First-principles data

B35 iron monogermanide, -3% uniaxial strain along [0001]
functional: r2SCAN
density of states N(E) averaged over approximately E_F ± 0.2 eV: 0.547 states/eV per atom
spin polarization near the Fermi level: -2.73 %
maximum spin magnetic moment on a single atom: 2.292 μB
energy difference ΔE with respect to the unstrained lattice: 10.04 meV/atom
uniaxial stress σ (positive in tension): -6.822 GPa
measured: unstrained FeGe (hexagonal, P6/mmm): ordered moment 1.67 μB (for Fe, 4.2 K)

α-tungsten monoboride (I41/amd, no. 141), at 10 GPa
functional: PBEsol
cell volume per atom: 10.0 Å^3/atom
measured: WB (I41/amd) at ambient pressure: volume 10.27 Å³/atom (diffraction)

Bi2HgSn (P4/mmm, no. 123)
functional: PET-OMat-S (machine-learned potential)
E_form: 0.12 eV/atom

KTe6U2 (Immm, no. 71), +0.75% uniaxial strain along [001]
functional: r2SCAN
net magnetization: 0.50 μB per atom

HfZr3P4 (P3m1)
functional: r2SCAN
volumetric mass density: 6.465 g cm⁻³
mean nearest-neighbour distance: 2.609 Å
a-axis lattice constant: 3.697 Å
length of lattice vector c: 25.01 Å

Fe6NiPt (P4/mmm, no. 123), P4/mmm order with 67% unlike pairs
functional: r2SCAN
theoretical band gap: 0.00 eV

Fe2Pt3Pd7 (C2/m)
functional: MACE-MPA-0 (machine-learned potential)
cell volume per atom: 15.1 Å^3/atom

V5Ag7 (C2/m)
functional: PBEsol
net magnetization: 0.17 μB per atom

CClLaN2 (P21/m, no. 11), -2.4% biaxial strain in the (001) plane
functional: PBEsol
electron effective mass: 1.30 m_e

IrCu11 (P-62m)
functional: LDA
theoretical band gap: 0.00 eV

ZrPtS4 (P2/m), +0.5% uniaxial strain along [001]
functional: TASK
electron effective mass: 0.49 m_e

CsHTe (P21/m)
functional: PBEsol+D4
theoretical smallest direct gap: 2.284 eV

AgCu2MnSe4 (P1)
functional: r2SCAN
volumetric mass density: 5.646 g cm⁻³
mean nearest-neighbour distance: 2.402 Å
a-axis lattice constant: 6.834 Å
cell length b: 6.913 Å
length of lattice vector c: 7.995 Å

Ag2AsCaPSr (P-3m1, no. 164), +1.5% biaxial strain in the (0001) plane
functional: HSE06
theoretical smallest direct gap: 0.512 eV
energy difference ΔE with respect to the unstrained lattice: 5.242 meV/atom
average in-plane stress (tensile positive): 2.417 GPa

Nb7Cu (I4/mmm)
functional: BEEF-vdW
density of states N(E) averaged over approximately E_F ± 0.2 eV: 1.084 states/eV per atom

potassium lutetium sulfide (P63/mmc, no. 194)
functional: PBEsol
electron effective mass: 0.51 m_e

AlCoPtTi (F-43m, no. 216), -1.2% uniaxial strain along [001]
functional: r2SCAN+rVV10
cell volume per atom: 13.8 Å^3/atom

coesite (SiO2) (C2/c), +1% biaxial strain in the (100) plane
functional: PBEsol
electron effective mass: 0.47 m_e
measured: SiO2 (amorphous): electron mass 0.5 m_e (film, tunnelling effective mass, thermally grown thin oxide, Fowler-Nordheim tunnelling)

C8CoRu3Sc4 (I-42m, no. 121), at 1.5 GPa
functional: r2SCAN
cell volume per atom: 11.1 Å^3/atom

Co2MnNi4Pd (Pmmm, no. 47)
functional: LDA
density of states N(E) averaged over approximately E_F ± 0.2 eV: 1.641 states/eV per atom
spin polarization near the Fermi level: -14.22 %
maximum spin magnetic moment on a single atom: 1.759 μB

CaGaSSb (R3m, no. 160)
functional: HSE06
theoretical smallest direct gap: 1.319 eV

Ge6SSe4Te (Cm, no. 8), at 1.5 GPa
functional: PBEsol
remark: doubtful: the gap is so narrow that the bands may be crossed or inverted
theoretical smallest direct gap: 0.141 eV

K4PdP2 (R-3m)
functional: PBEsol
density of states N(E) averaged over approximately E_F ± 0.2 eV: 0.880 states/eV per atom

Cd3MgS2Te2 (Pmm2, no. 25), +1.6% biaxial strain in the (100) plane
functional: r2SCAN
electron effective mass: 0.14 m_e

CsMnSb (P4/nmm, no. 129)
functional: HSE06
theoretical smallest direct gap: 1.433 eV
maximum spin magnetic moment on a single atom: 4.309 μB
measured: ordered moment 4.31 μB (for Mn, at 10 K, by neutron diffraction)

cubic Ba2BiTaO6 (Fm-3m)
functional: TPSS
cell volume per atom: 16.1 Å^3/atom

Nb8Ni (Fmmm), at 4 GPa
functional: r2SCAN
theoretical band gap: 0.00 eV

C7H6FN3O4S2 (P1, no. 1)
functional: LDA
theoretical smallest direct gap: 3.462 eV

Pt5NiAs (P4/mmm)
functional: MACE-MPA-0 (machine-learned potential)
VRH shear modulus G: 62.75 GPa
Young's modulus E in the Hill approximation: 171.8 GPa
Poisson's ratio (Voigt–Reuss–Hill average): 0.369
aggregate compressional wave velocity V_P: 4.238 km s⁻¹
transverse elastic wave velocity in the polycrystal: 1.933 km s⁻¹
Debye temperature derived from elastic moduli: 259.2 K

rock-salt zinc telluride
functional: BEEF-vdW
cell volume per atom: 24.9 Å^3/atom
measured: ZnTe (F-43m): volume 28.08 Å³/atom (diffraction)

Sr2LaTaO6 (R-3), on the lattice of Ba2LaTaO6
functional: HSE06
theoretical smallest direct gap: 5.410 eV
VRH shear modulus G: 54.02 GPa
Young's modulus E in the Hill approximation: 137.3 GPa
elastic modulus C11: 185.8 GPa
elastic modulus C12: 73.21 GPa
elastic modulus C13: 51.53 GPa

CaLa2O6Pb (R-3, no. 148)
functional: PBEsol
strong-absorption onset (α = 10 μm⁻¹): 3.192 eV
R(589 nm): 16.49 %
refractive index at a wavelength of 589 nm: 2.368
Im(ñ) at 589 nm: 0.000
refractive index at a wavelength of 193 nm: 2.303
Im(ñ) at 193 nm: 1.704